HfIn2Si2Zr (P-3m1), at 4 GPa by DFT-PBE -> cell length a 4.750 Å, c-axis lattice parameter 5.763 Å, theoretical density 8.191 g/cm3, average nearest-neighbor distance ⟨dNN⟩ 2.789 Å, minimum first-shell distance around Si 2.743 Å, maximum first-shell bond length around silicon 3.115 Å
LiTaO3 (lithium tantalate) (C2/c) by DFT-PBE -> cell length a 5.611 Å, cell parameter along the b axis 8.872 Å, c-axis lattice parameter 9.983 Å, theoretical density 6.318 g/cm3, average nearest-neighbor distance ⟨dNN⟩ 1.974 Å, β angle of the conventional unit cell 93.56 deg; vs lab value: LiTaO3 (R3c): density = 7450 kg/m³, or 7.45 g/cm³ (single crystal, trigonal 3m)
HgO2Zn (R3m) by DFT-PBEsol -> cell length a 3.330 Å, c-axis lattice parameter 17.80 Å, theoretical density 8.682 g/cm3, average nearest-neighbor distance ⟨dNN⟩ 2.012 Å
CuInO2 (copper indium oxide) (P3m1), +2% uniaxial strain along [0001] by DFT-PBEsol -> cell length a 3.416 Å, c-axis lattice parameter 5.449 Å, theoretical density 6.344 g/cm3, average nearest-neighbor distance ⟨dNN⟩ 2.058 Å, minimum first-shell distance around O 2.001 Å, maximum first-shell bond length around oxygen 2.218 Å
Cd2HgS3 (P3m1), -1% biaxial strain in the (0001) plane by DFT-PBE -> cell length a 4.171 Å, c-axis lattice parameter 10.39 Å, theoretical density 5.534 g/cm3, average nearest-neighbor distance ⟨dNN⟩ 2.565 Å, minimum first-shell distance around Cd 2.560 Å, maximum first-shell bond length around cadmium 2.569 Å
MoRu (P-6m2), -2.4% biaxial strain in the (0001) plane by DFT-PBEsol -> cell length a 2.674 Å, c-axis lattice parameter 4.466 Å, theoretical density 11.83 g/cm3, average nearest-neighbor distance ⟨dNN⟩ 2.674 Å, minimum first-shell distance around Mo 2.674 Å, maximum first-shell bond length around molybdenum 2.715 Å
CrPPb (P21/c) by DFT-PBE -> cell length a 6.151 Å, cell parameter along the b axis 6.200 Å, c-axis lattice parameter 7.027 Å, β angle of the conventional unit cell 113.5 deg
HfO6Sr2Ti (Pmm2) by DFT-PBEsol -> cell length a 4.010 Å, cell parameter along the b axis 7.929 Å, c-axis lattice parameter 4.068 Å, theoretical density 6.388 g/cm3, average nearest-neighbor distance ⟨dNN⟩ 2.081 Å
GeSi9 (Cm), at 1.5 GPa by DFT-PBEsol -> cell length a 12.74 Å, cell parameter along the b axis 3.848 Å, c-axis lattice parameter 9.407 Å, theoretical density 2.694 g/cm3, average nearest-neighbor distance ⟨dNN⟩ 2.346 Å, minimum first-shell distance around Si 2.339 Å
Mn5O8Zn (F-43m) by PBE+U -> cell length a 8.651 Å
Al2Si2Sr (P-3m1), -1.5% biaxial strain in the (0001) plane by DFT-PBE -> cell length a 4.144 Å, c-axis lattice parameter 7.497 Å, theoretical density 2.946 g/cm3, average nearest-neighbor distance ⟨dNN⟩ 2.640 Å, minimum first-shell distance around Sr 3.165 Å, maximum first-shell bond length around strontium 3.165 Å; vs lab value: unstrained Al2Si2Sr (trigonal CaAl2Si2-type, P-3m1): a = 4.19, c = 7.429 Å (powder XRD)
rhombohedral sodium niobate (R3c) by DFT (LDA) -> cell length a 5.417 Å, c-axis lattice parameter 13.58 Å, theoretical density 4.731 g/cm3, average nearest-neighbor distance ⟨dNN⟩ 1.980 Å; vs lab value: a = 5.481, c = 13.685 Å (12 K, neutron powder diffraction); NaNbO3 (lueshite, Pbcm): density = 4.575 g/cm³ (X-ray density)
AlGaO3 (R-3) by DFT-PBE -> cell length a 4.932 Å, c-axis lattice parameter 13.41 Å, theoretical density 5.104 g/cm3, average nearest-neighbor distance ⟨dNN⟩ 1.899 Å, minimum first-shell distance around Al 1.890 Å, maximum first-shell bond length around aluminum 1.976 Å
CoRu4 (R-3m) by DFT-PBE -> cell length a 2.674 Å, c-axis lattice parameter 32.36 Å, theoretical density 11.52 g/cm3, average nearest-neighbor distance ⟨dNN⟩ 2.630 Å, minimum first-shell distance around Ru 2.601 Å, maximum first-shell bond length around ruthenium 2.694 Å
SeTeW (P-6m2), +0.5% biaxial strain in the (0001) plane by rev-vdW-DF2 -> cell length a 3.432 Å, c-axis lattice parameter 13.59 Å, theoretical density 9.357 g/cm3, average nearest-neighbor distance ⟨dNN⟩ 2.647 Å, minimum first-shell distance around Se 2.573 Å, maximum first-shell bond length around selenium 2.573 Å
Cu8NiSb3 (I-4m2), -1% uniaxial strain along [001] by DFT-PBEsol -> cell length a 3.838 Å, c-axis lattice parameter 22.72 Å, theoretical density 9.251 g/cm3, average nearest-neighbor distance ⟨dNN⟩ 2.673 Å, minimum first-shell distance around Sb 2.639 Å, maximum first-shell bond length around antimony 2.727 Å